First-principles data

compound	symmetry	system	method	remark	result	expt.
3R-TaS2	R3m	-2% uniaxial strain along [0001]	HSE06+D3(BJ)	without LO-TO splitting	highest phonon wavenumber at q = 0 (without LO–TO splitting) 427 1/cm	unstrained TaS2 (2H, P63/mmc): highest zone-centre phonon = 400 cm⁻¹ (Raman spectroscopy)
LuGeTe$_{3}$	P$\bar{3}$1m	-	rev-vdW-DF2	without LO-TO splitting	highest phonon wavenumber at q = 0 (without LO–TO splitting) 272 1/cm	-
SnSeS$_{4}$	P2/m	-	rVV10	-	Voigt–Reuss–Hill shear modulus 20.12 GPa; E$_{VRH}$ 50.98 GPa; Voigt-Reuss-Hill Poisson ratio ν$_{VRH}$ 0.267	-
Hg4MgZnSe4Te2	C222	-	DFT-HSE06	-	calculated VBM–CBM gap 0.5 eV	-
YVB4	P6/mmm	-	DFT-r2SCAN	-	atomic volume 10 Å^3/atom	-
MgLu$_{2}$SnO$_{6}$	R$\bar{3}$	-	r2SCAN+D3(BJ)	-	CBM effective mass 0.38 m₀	-
HfW$_{2}$NbSi$_{4}$	Pmm2	-	PET-OMat-S (machine-learned potential)	-	formation energy -0.2 eV/atom	-
Ni$_{5}$AsTe$_{2}$	I4/mmm	-	SG4	-	near-Fermi-level density of states (DOS, window half-width ≈ 0.2 eV) 0.731 states/eV per atom	-
Sr$_{4}$PbTe$_{5}$	I4/mmm	-	DFT-PBEsol	-	formation energy -1.5 eV/atom	-
ZnRh$_{2}$NiC	P4/mmm	-	WC	-	near-Fermi-level density of states (DOS, window half-width ≈ 0.2 eV) 0.263 states/eV per atom	-
L12 PtCu$_{3}$	-	uniaxially strained by +3% along [110]	BLYP	-	calculated VBM–CBM gap 0.0 eV	unstrained PtCu3 (ordered L1_2, Pm-3m): band gap = 0 eV (metallic, no gap)
Ca$_{5}$NbO$_{6}$	C2/m	-	HISS	-	atomic volume 13 Å^3/atom	-
Zr2Cu3In2	R-3m	-	SevenNet-l3i5 (machine-learned potential)	without LO-TO splitting	highest phonon wavenumber at q = 0 (without LO–TO splitting) 185 1/cm	-
SiP	R3m	-	HSE06+D3(BJ)	-	calculated VBM–CBM gap 0.4 eV	SiP (Cmc21): band gap = 1.71 eV
GdSnS	P4/nmm	-	DFT (LDA)	-	near-Fermi-level density of states (DOS, window half-width ≈ 0.2 eV) 0.478 states/eV per atom; spin polarization near the Fermi level -9.85 %; maximum local spin moment 6.851 μB	-
LiCu$_{2}$BiS$_{4}$	I$\bar{4}$2m	+1.5% biaxial (001) strain at constant perpendicular cell length	DFT-r2SCAN	-	⟨d$_{NN}$⟩ 2.359 Å; shortest Li–X distance (X in the first shell) 2.464 Å; maximum distance from Li to its first-shell neighbors 2.464 Å	-